Computed values

1. rhombohedral antimony, +1% equibiaxial strain in (0001): DFT-PBE lattice constant a 4.423 Å, c 11.35 Å, D_calc 6.307 g cm⁻³, average nearest-neighbor distance 2.967 Å, shortest Sb–X distance (X in the first shell) 2.967 Å, longest Sb bond length in the first coordination shell 2.967 Å; vs lab value: unstrained Sb (grey, R-3m): density 6.68 g/cm³ (293 K); unstrained Sb (trigonal, R-3m): a = 4.307, c = 11.273 Å
2. Ti3InN in Pm-3m, at 1.5 GPa: DFT-PBEsol lattice constant a 4.139 Å, D_calc 6.382 g cm⁻³, average nearest-neighbor distance 2.241 Å, average In-site bond length (12 nearest neighbors) 2.926 Å; vs lab value: Ti3InN (Pm-3m) at ambient pressure: a = 4.19 Å (powder); Ti3InN (cubic, Pm-3m) at ambient pressure: density 6.15 g/cm³ (X-ray density)
3. tetragonal SnMgS₂ in P4mm, No. 99: rev-vdW-DF2 lattice constant a 4.908 Å, c 4.054 Å, D_calc 3.522 g cm⁻³, average nearest-neighbor distance 2.552 Å
4. trigonal ZrTi₂N₃ in P3̄m1, No. 164: DFT-PBE lattice constant a 3.091 Å, c 7.567 Å, D_calc 6.072 g cm⁻³, average nearest-neighbor distance 2.168 Å, shortest N–X distance (X in the first shell) 2.150 Å, longest N bond length in the first coordination shell 2.259 Å
5. monoclinic CoNiSi₄ in C2/m, No. 12, -4.5% equibiaxial strain in (010): DFT-PBE lattice constant a 12.05 Å, unit cell dimension b 3.937 Å, c 6.299 Å, D_calc 5.192 g cm⁻³, average nearest-neighbor distance 2.243 Å, shortest Si–X distance (X in the first shell) 2.225 Å
6. monoclinic Ta₂SbAsO₁₀ in Pm, No. 6, under an applied pressure of 10 GPa: DFT-PBE lattice constant a 3.799 Å, unit cell dimension b 3.736 Å, c 12.70 Å, D_calc 6.619 g cm⁻³, average nearest-neighbor distance 1.860 Å
7. Y2ScInN4 in P2/m, -1.6% biaxial strain in the (001) plane: DFT-PBEsol lattice constant a 5.652 Å, unit cell dimension b 3.291 Å, c 5.851 Å, D_calc 6.391 g cm⁻³, average nearest-neighbor distance 2.310 Å, shortest N–X distance (X in the first shell) 2.283 Å
8. orthorhombic zinc germanium nitride in Pna2₁, No. 33, uniaxial [010] strain of +3%: DFT-PBE lattice constant a 5.457 Å, unit cell dimension b 6.690 Å, c 5.222 Å, D_calc 5.783 g cm⁻³, average nearest-neighbor distance 1.931 Å, shortest Zn–X distance (X in the first shell) 2.069 Å; vs lab value: ZnGeN2 (Pna21): a = 5.454, b = 6.441, c = 5.194 Å (diffraction, on the paper's own axes)
9. cubic HfO₂ (hafnia) in Pa3̄, No. 205: DFT-r2SCAN lattice constant a 5.137 Å, D_calc 10.32 g cm⁻³, average nearest-neighbor distance 2.097 Å, minimum nearest-neighbour distance for Hf 2.097 Å; vs lab value: HfO2 (phase not stated): density 10.2 g/cm³
10. orthorhombic ordered In₀.₇₅Al₀.₂₅P₀.₇₅As₀.₂₅ in Amm2, No. 38, under an applied pressure of 3 GPa: DFT-PBE lattice constant a 3.811 Å, unit cell dimension b 10.85 Å, c 7.707 Å, D_calc 5.621 g cm⁻³, average nearest-neighbor distance 2.625 Å, shortest Al–X distance (X in the first shell) 2.540 Å
11. SrCaZr2O6 in I-42m, -2% uniaxial strain along [001]: DFT-PBEsol lattice constant a 5.710 Å, c 8.122 Å, D_calc 5.094 g cm⁻³, average nearest-neighbor distance 2.151 Å, shortest O–X distance (X in the first shell) 2.030 Å, longest O bond length in the first coordination shell 2.095 Å
12. Cd2SeTe in P3m1, -0.5% biaxial strain in the (11-20) plane: DFT (LDA) lattice constant a 4.387 Å, c 7.170 Å, D_calc 5.962 g cm⁻³, average nearest-neighbor distance 2.649 Å, shortest Te–X distance (X in the first shell) 2.741 Å, longest Te bond length in the first coordination shell 2.779 Å
13. rhombohedral Co₃AsO₄F₃ in R3, No. 146: PBE+U lattice constant a 13.12 Å, c 3.650 Å
14. trigonal NaInBr₄ in P3m1, No. 156: PBE+D3(BJ) lattice constant a 4.151 Å, c 11.09 Å, D_calc 4.591 g cm⁻³, average nearest-neighbor distance 2.875 Å
15. B2NP in Cm, -0.75% biaxial strain in the (001) plane: DFT-PBEsol lattice constant a 10.64 Å, unit cell dimension b 2.852 Å, c 6.976 Å, D_calc 3.259 g cm⁻³, average nearest-neighbor distance 1.682 Å, shortest B–X distance (X in the first shell) 1.540 Å
16. orthorhombic Sc₃Co₂Ge₂Si in Cmcm, No. 63: DFT-PBE lattice constant a 4.027 Å, unit cell dimension b 9.830 Å, c 13.24 Å
17. gamma-TiCu: DFT-r2SCAN lattice constant a 3.104 Å, c 5.874 Å, D_calc 6.537 g cm⁻³, average nearest-neighbor distance 2.583 Å; vs lab value: a = 3.12, c = 5.92 Å (B11); TiCu (amorphous): density 6.25 g/cm³
18. tetragonal RuNiAl₄ in I4/mmm, No. 139: DFT-PBEsol lattice constant a 5.928 Å, c 5.412 Å, D_calc 4.673 g cm⁻³, average nearest-neighbor distance 2.495 Å, shortest Ni–X distance (X in the first shell) 2.495 Å, longest Ni bond length in the first coordination shell 2.706 Å
19. orthorhombic HfTiN in Cmmm, No. 65, uniaxial [010] strain of -1%: DFT-PBEsol lattice constant a 6.964 Å, unit cell dimension b 7.416 Å, c 3.130 Å, D_calc 9.877 g cm⁻³, average nearest-neighbor distance 2.116 Å, shortest N–X distance (X in the first shell) 2.090 Å
20. trigonal ordered K₁.₅Na₀.₅TeO₃ in P3̄, No. 147: DFT-PBEsol lattice constant a 6.097 Å, c 6.715 Å, D_calc 3.776 g cm⁻³, average nearest-neighbor distance 2.138 Å, shortest Te–X distance (X in the first shell) 1.870 Å, longest Te bond length in the first coordination shell 1.870 Å
21. KCd4As3 in R-3m: DFT-r2SCAN lattice constant a 4.497 Å, c 36.20 Å, D_calc 5.605 g cm⁻³, average nearest-neighbor distance 2.777 Å; vs lab value: a = 4.471, c = 35.91 Å (200 K, diffraction)
22. monoclinic ordered Cd₀.₇₅Zn₀.₂₅S in Pm, No. 6, -1% equibiaxial strain in (001): DFT-PBEsol lattice constant a 6.940 Å, unit cell dimension b 3.982 Å, c 13.52 Å, D_calc 4.784 g cm⁻³, average nearest-neighbor distance 2.426 Å, shortest Cd–X distance (X in the first shell) 2.484 Å
23. triclinic Mn₂TiVO₆ in P1̄, No. 2: PBE+U lattice constant a 5.201 Å, unit cell dimension b 5.355 Å, c 7.573 Å
24. PX-phase PTO: DFT-PBE lattice constant a 12.70 Å, c 3.794 Å, D_calc 6.584 g cm⁻³, average nearest-neighbor distance 1.928 Å; vs lab value: a = 12.385, c = 3.82 Å (293 K, diffraction); PbTiO3 (P4mm): density 7.9 g/cm³ (single crystal)
25. orthorhombic NiCu in Cmmm, No. 65, under an applied pressure of 9 GPa: DFT-PBE lattice constant a 2.585 Å, unit cell dimension b 4.088 Å, c 4.103 Å, D_calc 9.361 g cm⁻³, average nearest-neighbor distance 2.419 Å, shortest Ni–X distance (X in the first shell) 2.419 Å
26. HfZr2TiO8 in P-42m, at 10 GPa: DFT-PBEsol lattice constant a 4.972 Å, c 4.981 Å, D_calc 7.240 g cm⁻³, average nearest-neighbor distance 1.975 Å, shortest Zr–X distance (X in the first shell) 2.061 Å, longest Zr bond length in the first coordination shell 2.283 Å
27. orthorhombic Hf₄CN₂ in Cmme, No. 67, -0.8% equibiaxial strain in (001): DFT-PBEsol lattice constant a 6.338 Å, unit cell dimension b 9.021 Å, c 6.430 Å, D_calc 13.62 g cm⁻³, average nearest-neighbor distance 2.212 Å, shortest C–X distance (X in the first shell) 2.254 Å
28. tetragonal La₂AlNiO₆ in P4/mmm, No. 123, +0.5% equibiaxial strain in (001): DFT-PBEsol lattice constant a 3.815 Å, c 7.494 Å, D_calc 6.995 g cm⁻³, average nearest-neighbor distance 2.040 Å, shortest O–X distance (X in the first shell) 1.864 Å, longest O bond length in the first coordination shell 1.908 Å
29. Al3P2As in P3m1: DFT-PBE lattice constant a 3.938 Å, c 19.41 Å, D_calc 2.775 g cm⁻³, average nearest-neighbor distance 2.406 Å, shortest As–X distance (X in the first shell) 2.439 Å, longest As bond length in the first coordination shell 2.483 Å
30. tetragonal Pb₃SnTi₂O₉ in P4/mmm, No. 123: DFT-PBE lattice constant a 4.027 Å, c 12.02 Å, D_calc 8.352 g cm⁻³, average nearest-neighbor distance 2.150 Å
31. NbP in I41md, at 2 GPa: DFT-PBEsol lattice constant a 3.310 Å, c 11.24 Å, D_calc 6.682 g cm⁻³, average nearest-neighbor distance 2.510 Å, shortest P–X distance (X in the first shell) 2.510 Å, longest P bond length in the first coordination shell 2.516 Å; vs lab value: NbP (tetragonal, I41md) at ambient pressure: density 6.5 g/cm³ (298 K); NbP (β, I41md) at ambient pressure: a = 3.34, c = 11.408 Å
32. stannite Ag₂ZnSnTe₄, uniaxial [001] strain of -3%: DFT-PBEsol lattice constant a 6.314 Å, c 12.39 Å, D_calc 6.123 g cm⁻³, average nearest-neighbor distance 2.685 Å, shortest Ag–X distance (X in the first shell) 2.708 Å, longest Ag bond length in the first coordination shell 2.708 Å